Simulation summary

formula; symmetry; system; method; remark; result; measured
Ti₂GaN MAX phase; -; uniaxial [0001] strain of +1.5%; r2SCAN meta-GGA; -; "a 2.986 Å; lattice constant c 13.45 Å; mass density 5.739 g/cc; average nearest-neighbor distance 2.259 Å; shortest N–X distance (X in the first shell) 2.081 Å; longest center-to-vertex distance in the N coordination polyhedron 2.081 Å"; "unstrained Ti2GaN (P63/mmc): density = 5.75 g/cm³ (theoretical density from lattice parameters); unstrained Ti2GaN (hexagonal, P63/mmc): a = 3.004 Å"
KNaSrCaI₆; #146; -; HSE06 hybrid DFT; -; atomic volume 44.4 Å3/atom; -
Nb₃VO₈; #47; -2.4% uniaxial deformation along [100], cell otherwise fixed; r2SCAN meta-GGA; -; "average nearest-neighbor distance 1.985 Å; shortest Nb–X distance (X in the first shell) 1.971 Å; longest center-to-vertex distance in the Nb coordination polyhedron 2.053 Å"; -
Pt2Si3; P-4c2; -; GGA-PBEsol; -; atomic volume 15.3 Å3/atom; -
C18H14O2S2; P-1; -; HSE06+D3(BJ); doubtful; reciprocal of the direction-averaged inverse hole effective mass 1.520 m_0; -
Pt₆NiBi; #123; -; PET-OMat-S (machine-learned potential); -; "elastic constant C44 31.82 GPa; Voigt-Reuss-Hill Poisson ratio ν_VRH 0.414; isotropic aggregate VP 3.532 km s⁻¹; polycrystalline transverse sound velocity 1.353 km s⁻¹; Debye temperature ΘD from the average sound velocity 180.2 K"; -
W₂MoReSe₈; #44; -; r2SCAN+D3(BJ); -; atomic volume 20.5 Å3/atom; -
BiS2; C2/m; at 1 GPa; PET-OMat-S (machine-learned potential); -; atomic volume 24.2 Å3/atom; -
ordered W₁.₅Mo₁.₅Ni; #99; sheared by +3% between the [001] and [110] axes; MS-PBEl; -; calculated E_gap 0.00 eV; -
MnZnF₄; #30; -; SOGGA11; "not the ground state; doubtful: it includes the strain energy of another functional's geometry"; formation energy per atom -1.98 eV/atom; -
La₆Co₂Pd; #162; -; SOGGA; -; calculated E_gap 0.00 eV; -
high-temperature tetragonal NbPO₅; -; -; GGA-PBEsol; -; atomic volume 12.1 Å3/atom; NbPO5 (P4/n): volume = 11.97 Å³/atom (diffraction)
wurtzite InSb; #186; uniaxial [0001] strain of +2.4%; MS-PBEl; -; atomic volume 36.1 Å3/atom; unstrained InSb (F-43m): volume = 34.12 Å³/atom (diffraction)
C₂₆H₂₆F₂N₂S₃; #2; -; rVV10; -; "mass density 1.350 g/cc; average nearest-neighbor distance 1.192 Å; a 8.534 Å; cell parameter along the b axis 12.63 Å; lattice constant c 12.84 Å; average first-shell bond length around the F site 1.355 Å"; -
α-Al₄SiC₄; -; -; r2SCAN-L; -; calculated E_gap 1.33 eV; band gap = 2.4 eV (hexagonal, single crystal, UV-Vis-NIR transmittance)
MnB; Cmcm; +1.6% biaxial strain in the (010) plane; DFT-LDA; doubtful: the pseudopotential, basis or grid may have caused an error; net magnetic moment μ 0.91 μB/atom; unstrained MnB (Cmcm): saturation moment per atom = 0.77 μB (10 K, vibrating-sample magnetometry)